alpha-V2O5 in No. 59
functional: SCAN
mean atomic volume: 13 Å3/atom
measured: volume 12.65 Å³/atom (diffraction)

BaGa4Se7 in No. 7
functional: PBEsol
mean atomic volume: 26 Å3/atom
measured: volume 26.01 Å³/atom (93 K, diffraction)

Cs2Sb in Pnma
functional: r2SCAN
mean atomic volume: 50 Å3/atom
measured: volume 46.27 Å³/atom (diffraction)

delta-NbNi3
functional: revPBE
mean atomic volume: 13 Å3/atom
measured: volume 12.32 Å³/atom (diffraction)

Rb4Ge(P2Se6)2 in No. 29
functional: B3LYP
remark: it relaxed far from the starting structure
mean atomic volume: 37 Å3/atom
measured: volume 30.18 Å³/atom (293 K, diffraction)

chalcopyrite AgGaS2 in I-42d
functional: r2SCANh
mean atomic volume: 21 Å3/atom
measured: volume 21.15 Å³/atom (diffraction)

B2 TiNi
functional: PBEsol
mean atomic volume: 13 Å3/atom
measured: TiNi (P21/m): volume 13.68 Å³/atom (diffraction)

aragonite-type SrCO3
functional: BLYP
mean atomic volume: 14 Å3/atom
measured: volume 12.95 Å³/atom (diffraction)